First-principles data

When SnCo6Hf in P4/mmm is calculated with DFT-LDA (remark: doubtful: it includes the strain energy of another functional's geometry), the heat of formation is -0.10 eV/atom.

When PdAu3 in I4/mmm (constrained to the Au3Cu lattice) is calculated with SevenNet-0 (machine-learned potential), the C44 is 40.87 GPa, the VRH Poisson's ratio is 0.423, the longitudinal wave velocity of the polycrystalline aggregate is 3.624 km s⁻¹, the transverse sound velocity v_t of the polycrystalline aggregate is 1.326 km s⁻¹ and the θ_D from elastic constants is 175.4 K.

In the lab, unstrained SiO2 (P3221) shows a volume of 12.55 Å³/atom (diffraction). When SiO2 in P2_12_12_1 ((010) biaxial strain, ε = +1%) is calculated with DFT (PBEsol), the cell volume per atom is 15.3 Å³ per atom.

When C4HClN2S2 in P2_1/c (at 1.5 GPa) is calculated with PBEsol+D3(BJ), the calculated min. direct gap is 1.463 eV.

Measurements on GaCoSm (Pnma) find a volume of 18.65 Å³/atom (diffraction). We ran DFT (PBEsol) on GaCoSm in P4/nmm and found that its cell volume per atom is 19.1 Å³ per atom.

When ordered Cs0.75Rb0.25I in Im-3m is calculated with DFT (PBEsol), the ε(0) is 8.4.

In the lab, LiBi4Nb3O14 (C2/c) shows a volume of 13.56 Å³/atom (293 K, diffraction). We ran DFT (PBEsol) on LiBi4Nb3O14 in C2/c and found that its cell volume per atom is 13.4 Å³ per atom.

We ran GLLB-SC on TlBiF6 in Fm-3m (remark: doubtful: the differences between the cells may be largely numerical noise or rounding) and found that its effective mass of electrons is 0.50 m_0.

When CoNaCs2C6N6 in Fm-3m is calculated with PET-OMat-S (machine-learned potential) (remark: without LO-TO splitting), the highest-frequency Γ mode without LO–TO splitting is 2200 cm^-1.

When BTe in Fmm2 is calculated with r²SCAN+rVV10, the cell volume per atom is 21.2 Å³ per atom.

When RuK2H6 in P-3m1 is calculated with r2SCAN meta-GGA, the heat of formation is -0.01 eV/atom.

We ran DFT (PBEsol) on tetragonal Fe4YBaO7 and found that its magnetic moment per atom is 1.31 μB/atom.

When FeLa3Mg in Pm-3m is calculated with r²SCAN-L, the cell volume per atom is 30.7 Å³ per atom.

When PbGe2SSe2 in Imm2 (at 4 GPa) is calculated with r2SCAN meta-GGA, the cell volume per atom is 22.8 Å³ per atom.

We ran HSEsol on CuAgCo2 in Cm (remark: doubtful: it includes the strain energy of another functional's geometry) and found that its total-energy difference E − E(ordered P4mm) is -33.19 meV atom⁻¹.

When RbCuCoTe2 in I-4m2 is calculated with r2SCAN meta-GGA, the cell volume per atom is 27.8 Å³ per atom.